First-principles data

## Al2Co2Si (P-3m1)
RPA@PBEsol results
remark: doubtful: it includes the strain energy of another functional's geometry
formation energy: -0.43 eV per atom

## Pd2Pt3Ni2 (I4mm)
PBEsol results
density of states within about 0.2 eV of the Fermi level: 1.714 states/eV per atom
spin polarisation near the Fermi level: -23.57 %
largest spin moment on one atom: 0.733 μB

## FeNi5 (Cmmm)
EAM (force field) results
bulk modulus: 167 GPa

## AgCu2SbSe4 (I-42m)
PBEsol results
volume: 23.5 Å³ per atom

## FeLa2LiO6 (R-3), -3% biaxial strain in the (11-20) plane
HSEsol results
remark: not the ground state
calculated band gap: 2.33 eV

## C10H12Sb2O4 (P-1)
r2SCAN+D3(BJ) results
formation energy: -0.20 eV per atom

## BaCa3S4 (Cmmm), Imma order
HSE06 results
volume: 25.6 Å³ per atom

## Pt2Se5Te3Zr2 (P3m1), -1.2% biaxial strain in the (0001) plane
r2SCAN+D3(BJ) results
strain normal to the (0001) plane: 1.270 %

## AsCaPRb2Sr (Pm), -1.5% uniaxial strain along [100]
HSE06 results
calculated smallest direct gap: 2.028 eV
hole mass (harmonic mean over directions): 1.046 m_e
energy relative to the unstrained cell: 0.711 meV/atom
uniaxial stress, positive in tension: -0.399 GPa

## CuHfNb2 (P4/mmm)
PBEsol+SOC results
density of states within about 0.2 eV of the Fermi level: 0.902 states/eV per atom

## HgIrO4 (P2/m)
PBEsol results
mean distance from the O site to its 3 nearest neighbours: 2.099 Å

## Al8As7Sb (I-42m)
MACE-MPA-0 (machine-learned potential) results
lowest optical phonon at the zone centre (negative if imaginary): 77.42 cm⁻¹

## AuCdKS2 (P2/c), -0.5% uniaxial strain along [100]
PET-OMat-S+D3(BJ) (machine-learned potential) results
energy relative to the unstrained cell: 0.045 meV/atom
uniaxial stress, positive in tension: -0.115 GPa

## PrVO3 (Pm-3m)
PBEsol results
density of states within about 0.2 eV of the Fermi level: 1.794 states/eV per atom
spin polarisation near the Fermi level: 77.81 %
largest spin moment on one atom: 2.124 μB
experimental value: PrVO3 (P21/c): ordered moment 1.62 μB (single crystal, for Pr, 10 K, single-crystal neutron diffraction)

## GeNiV (P-62m)
BEEF-vdW results
remark: doubtful: it includes the strain energy of another functional's geometry
energy relative to the Pnma structure: 13.46 meV/atom

## Hg2Pb4SeTe5 (Cm)
r2SCAN results
mean distance from the Pb site to its 4 nearest neighbours: 3.139 Å

## FePdRh6 (Pmm2)
PBEsol results
remark: not the ground state
formation energy: 0.04 eV per atom

## F6MnNa2 (P-31m), spins alternating (11-20) planes
TM results
largest spin moment on one atom: 2.684 μB

## CuPt-ordered AsGa2P (R3m), at 1 GPa
PBEsol results
volume: 21.1 Å³ per atom

## AlAu2CuTe4 (P1)
MS-B86bl results
calculated band gap: 0.00 eV

## AlCu6Sn (P-6m2)
GAM results
formation energy: -0.11 eV per atom

## zirconium(IV) selenide (ZrSe2) (R-3m)
r2SCAN+D3(BJ) results
elastic constant C33: 34.69 GPa
elastic constant C44: 3.95 GPa
Poisson's ratio (Hill average): 0.282

## C4H4GaI3N2 (P-1), at 4 GPa
HSE06+D3(BJ) results
calculated band gap: 3.00 eV

## CuGaLa (P6_3/mmc)
PET-OMAD-S (machine-learned potential) results
elastic constant C44: 17.45 GPa
Poisson's ratio (Hill average): 0.348
longitudinal speed of sound in a polycrystal: 3.591 km/s
transverse speed of sound in a polycrystal: 1.732 km/s
elastic Debye temperature: 210.8 K